Simulation summary

| formula | symmetry | system | theory | remark | highest-frequency Γ mode without LO–TO splitting [1/cm] | experimental value |
|---|---|---|---|---|---|---|
| rock-salt RbH | Fm-3m | +1.5% biaxial strain in the (001) plane | DFT (PBEsol) | without LO-TO splitting | 461 | - |
| Pb2SbVO6 | Amm2, no. 38 | - | PET-MAD-S 1.6 (machine-learned potential) | without LO-TO splitting | 828 | - |
| ordered Na0.5Li0.5NbO3 | R3, no. 146 | - | MACE-MPA-0 (machine-learned potential) | without LO-TO splitting | 871 | - |
| antifluorite Mg2Sn | Fm-3m | +1.5% shear strain between [001] and [110] | PET-OMAD-S (machine-learned potential) | without LO-TO splitting | 212 | unstrained Mg2Sn (antifluorite, Fm-3m): highest zone-centre phonon 221 cm⁻¹ (ceramic, 300 K, Raman spectroscopy) |
| D022 TiAl3 | - | uniaxial strain ε = -2.4% along [110] | PET-OMat-S (machine-learned potential) | without LO-TO splitting | 379 | - |
| MoS2 | - | 2D sheet, uniaxial strain ε_xx = +3%, x ∥ shortest lattice vector | GFN1-xTB (tight binding) | without LO-TO splitting | 403 | - |
| CPb2O6 | C2, no. 5 | - | MACE-MPA-0+D3(BJ) (machine-learned potential) | without LO-TO splitting | 973 | - |
| InGa2As3 | Imm2 | +1% biaxial strain in the (010) plane | r2SCAN meta-GGA | without LO-TO splitting | 257 | - |
| Hg6ZnS7 | I-4m2 | - | MACE-MPA-0 (machine-learned potential) | without LO-TO splitting | 254 | - |
| ordered Si0.5Ge0.5 | Pmma, no. 51 | (010)-plane biaxial strain: +3%, cell clamped out of plane | Tersoff (force field) | without LO-TO splitting | 458 | Si0.5Ge0.5 (diamond-type random alloy, Fd-3m): highest zone-centre phonon 490 cm⁻¹ (film, 300 K, Raman scattering) |
| SiC | R-3m, no. 166 | - | DFT-LDA | without LO-TO splitting | 922 | SiC (3-layer polytype, F-43m): highest zone-centre phonon 795 cm⁻¹ (Raman) |
| wurtzite InN | P63mc | -2% biaxial strain in the (10-10) plane | GFN1-xTB (tight binding) | without LO-TO splitting | 441 | InN (F-43m): highest zone-centre phonon 457 cm⁻¹ (film, Raman scattering) |